WTa₂Mo₂C₅ (R3m) by PET-OMAD-S (machine-learned potential) => atomic volume 10.5 A^3/atom
CaZrO3 (R-3c) by DFT (LDA) => theoretical direct gap E_g,dir 3.819 eV
Zr₂Nb₂Si₃ (C2/m) by WC => average DOS within approximately ±0.2 eV of the Fermi level 0.449 states/eV per atom
CsRbNiI₅ (Imm2) by DFT-PBEsol => heat of formation -1.01 eV per atom
MgCdTe2 (P-4m2) by DD-RSH-CAM => theoretical direct gap E_g,dir 2.648 eV
OsS₂Br₁₂ (C2/m) by rVV10 => theoretical VBM–CBM gap 0.17 eV
Mn4Co3Fe (P4/mmm) by DFT-PBEsol => density 8.559 g/cc, average nearest-neighbor distance 2.421 angstrom, lattice parameter a 2.797 angstrom, c 11.22 angstrom, mean Fe-site bond distance (CN = 8) 2.410 angstrom
Hf₃ZrC₂ (Pm), +2% strain applied along the [010] axis by DFT-PBEsol => atomic volume 16.3 A^3/atom
Ga3AlN3P (R3m) by DFT-HSE06 => theoretical VBM–CBM gap 0.93 eV
MnPt4Fe5 (P4/m) by DFT (LDA) => net magnetization 1.78 μB per atom
Ba₂Au₄Zn₃Ga (P4̄m2), (001) in-plane biaxial strain of +1.5% by DFT-r2SCAN => strain component in the direction normal to (001) -1.987 %
Na₂AuBi (Cmcm) by PET-OMat-S (machine-learned potential) => atomic volume 27.6 A^3/atom
InGa₃N₃As (R3m) by SCAN (remark: doubtful: it includes the strain energy of another functional's geometry) => heat of formation -0.33 eV per atom
LaCuSO (R3m) by MACE-MPA-0 (machine-learned potential) => heat of formation -1.87 eV per atom
CaIrO3-type MgGeO₃, (100) in-plane biaxial strain of +1% by rigid-ion Morse (force field) => atomic volume 9.5 A^3/atom [lab value: unstrained MgGeO3 (C2/c): volume 10.88 Å³/atom (293 K, diffraction)]
Cd₃HfRh₈ (P3m1) by DFT-r2SCAN => density 11.54 g/cc, average nearest-neighbor distance 2.676 angstrom, lattice parameter a 5.145 angstrom, c 8.406 angstrom, mean Cd-site bond distance (CN = 16) 3.049 angstrom
Zr₃Co₂Sn₃ (P6̄2m) by PET-OMat-S (machine-learned potential) (remark: without LO-TO splitting) => highest Γ-point phonon frequency 197 cm^-1
RbCrS₂ (C2/c) by PET-OMat-S (machine-learned potential) (remark: doubtful: it relaxed to a cell whose proportions differ from the given one's by over 8%) => heat of formation -0.93 eV per atom
In5GaAlP7 (R3m), +2.4% biaxial strain in the (0001) plane by DFT-r2SCAN => strain component in the direction normal to (0001) -1.267 %
Sc₂In₃YN₆ (P3m1) by DFT-r2SCAN => theoretical VBM–CBM gap 1.68 eV
double perovskite Ba₂FeMoO₆, -2.4% (110) biaxial strain, out-of-plane dimension fixed by DFT-PBEsol => net magnetization 0.40 μB per atom [lab value: unstrained Ba2FeMoO6 (double perovskite, Fm-3m): saturation moment per atom 0.3 μB (polycrystal, high-field value, low temperature, SQUID magnetometry)]
NaAlW2O8 (P-3m1) by DFT-HSE06 => heat of formation -2.35 eV per atom
HCdOF (Pmn2₁) by DFT-HSE06 => heat of formation -1.60 eV per atom
IrRhCoCu (P3m1), ↑↑ spin arrangement by DFT-PBEsol (remark: doubtful) => net magnetization 0.67 μB per atom